{"compound": "In2GaAlP4", "space_group": "Pmm2, #25", "system": "on the lattice of In2GaAlAs4", "method": "hybrid DFT (HSE06)", "computed smallest valence-to-conduction band gap at the same k-point [eV]": 1.433}
{"compound": "CaTl2I4", "space_group": "C2/m, #12", "system": "at 2 GPa", "method": "LDA (VWN)", "computed smallest valence-to-conduction band gap at the same k-point [eV]": 2.592}
{"compound": "MgCdZn2S4", "space_group": "Cm, #8", "system": "+1.6% biaxial strain in the (001) plane", "method": "hybrid DFT (HSE06)", "computed smallest valence-to-conduction band gap at the same k-point [eV]": 3.031}
{"compound": "Sr2SnO2SeS", "space_group": "Cm, #8", "method": "DFT (PBEsol)", "computed smallest valence-to-conduction band gap at the same k-point [eV]": 2.068}
{"compound": "Al3GaO6", "space_group": "Pc, #7", "system": "-2% uniaxial strain along [010]", "method": "HISS", "computed smallest valence-to-conduction band gap at the same k-point [eV]": 7.624, "expt.": "Al3GaO6 (alloy, R-3c): band gap = 7.88 eV (film, XPS energy-loss onset)"}
{"compound": "Cd2Zn3S2Te3", "space_group": "R3m, #160", "system": "at 0.5 GPa", "method": "DFT (r2SCAN)", "computed smallest valence-to-conduction band gap at the same k-point [eV]": 0.506}
{"compound": "Zn4S3Se", "space_group": "P-4m2, #115", "system": "at 4 GPa", "method": "DD-r²SCANH+SOC", "computed smallest valence-to-conduction band gap at the same k-point [eV]": 3.683}
{"compound": "Na3SbSe4", "space_group": "I-42m", "method": "DFT (r2SCAN)", "computed smallest valence-to-conduction band gap at the same k-point [eV]": 2.102}
{"compound": "Na3In2GaO6", "space_group": "P-31m, #162", "system": "-2% uniaxial strain along [0001]", "method": "DFT (PBEsol)", "computed smallest valence-to-conduction band gap at the same k-point [eV]": 2.340}
{"compound": "TlMgInI2Br4", "space_group": "C2, #5", "method": "DD-r²SCANH", "computed smallest valence-to-conduction band gap at the same k-point [eV]": 4.132}
{"compound": "Rb3LaF6", "space_group": "C2/m, #12", "method": "DD-RSH-CAM", "computed smallest valence-to-conduction band gap at the same k-point [eV]": 12.05}
{"compound": "Lu2CN2O2", "space_group": "P63/mmc, #194", "system": "on the lattice of Y2CN2O2", "method": "hybrid DFT (HSE06)", "computed smallest valence-to-conduction band gap at the same k-point [eV]": 5.028}